Computed values

We ran PBEsol on Zr5AgIn4 (space group P4/mmm, tetragonal) and found that its density of states within about 0.4 eV of the Fermi level is 0.680 states/eV per atom. We ran r2SCAN+rVV10 on a neutral V-on-Li antisite in LiVN2 (space group I-42d) (40-atom cell) and found that its net spin moment of the cell is 3.926 μB and its largest spin moment on one atom is 1.482 μB. When a sheet of NbMoS3Se is calculated with r2SCAN+SOC (remark: doubtful), the work function is 5.97 eV. When an atomically thin sheet of Sb2SeTe2 (space group C2/m, monoclinic) (2 ML) is calculated with HSE06, the calculated smallest direct gap is 0.490 eV. Experiment gives bulk Sb2SeTe2 (alloy, R-3m) a band gap of 0.24 eV (300 K, infrared transmission).